Calculated properties

Calculations on As5 B2 In3 in Imm2 with r²SCAN+rVV10 yield a volume of 21.4 Å³ per atom.
With r2SCAN meta-GGA, we obtain for Ge1 N2 Na2 in I4/mmm a volume of 16.3 Å³ per atom.
Calculations on Ga1 Pd1 Rh1 Zn1 in P4mm with PET-OMat-S (machine-learned potential) yield a volume of 14.2 Å³ per atom.
With DFT-LDA, we obtain for lithium hexafluorotitanate in Fm-3m a volume of 11.3 Å³ per atom. Measurements on Li2TiF6 (P42/mnm) find a volume of 10.64 Å³/atom (diffraction).
Calculations on TaNb3Pt in Cm with DFT (PBEsol) yield a volume of 16.9 Å³ per atom.
With MS1, we obtain for Mg1 Pb1 S2 in C2/m a volume of 22.2 Å³ per atom.
Calculations on Er2 In1 La1 in P4/mmm with DFT (PBEsol) (remark: doubtful: the run may have ended in a false, metastable or unconverged electronic or spin state) yield a volume of 29.9 Å³ per atom.
Calculations on Ag1 As1 Cu2 Te4 in I-42m ((001)-plane biaxial strain: -1.6%) with DFT (PBEsol) yield a volume of 27.0 Å³ per atom.
With optB88-vdW, we obtain for Al1 Ga1 N2 in P4/mmm a volume of 9.3 Å³ per atom.
Calculations on Al4CN2O in I-42m (at 12 GPa) with PET-OMAD-S (machine-learned potential) yield a volume of 10.2 Å³ per atom.
With DFT (PBEsol), we obtain for InAl3Sb4 in Pmm2 a volume of 30.4 Å³ per atom.
Calculations on Cd4 S2 Se1 Te1 in R3m (-0.75% [1-100] uniaxial strain) with Stillinger-Weber (force field) yield a volume of 27.5 Å³ per atom.
Calculations on Co1 Mn1 Ni2 Te8 in C2/m with BEEF-vdW (remark: not the ground state) yield a volume of 25.0 Å³ per atom.
With DFT-LDA, we obtain for H2 Se1 Sr2 in I4/mmm a volume of 19.0 Å³ per atom.
Calculations on Ag2 Hg1 Se4 Sn1 in I-42m with r²SCAN+D3(BJ) yield a volume of 27.7 Å³ per atom. In experiments on Ag2 Hg1 Se4 Sn1 (Pmn21), the volume is 27.13 Å³/atom (diffraction).
With HSE06 hybrid DFT, we obtain for MgZr3Ti2 in P4/mmm a volume of 21.3 Å³ per atom.
With MACE-MPA-0 (machine-learned potential), we obtain for La1 O2 in I4/mmm a volume of 14.0 Å³ per atom.
With SCAN, we obtain for LiSr2PO in P4/mmm a volume of 20.4 Å³ per atom.
With AM05, we obtain for C1 N2 Nb2 Ti1 in P-3m1 a volume of 10.3 Å³ per atom.
With HSE06 hybrid DFT, we obtain for Ca1 F6 Mn1 in R-3 (remark: doubtful: two programs disagree under PBEsol) a volume of 15.7 Å³ per atom.
Calculations on Mg1 S2 Zn1 in R3m ((0001)-plane biaxial strain: -4.5%) with AM05 yield a volume of 19.8 Å³ per atom.
Calculations on Mg1 O4 Zn3 in P3m1 (+0.75% [0001] uniaxial strain) with DFT (PBEsol) yield a volume of 11.8 Å³ per atom.
Calculations on Pt1 W1 Zr6 in I4/mmm (-0.8% [110] uniaxial strain) with PET-MAD-S 1.6 (machine-learned potential) yield a volume of 21.0 Å³ per atom.
With SCAN, we obtain for Al1 B1 N2 in P-4m2 a volume of 8.0 Å³ per atom.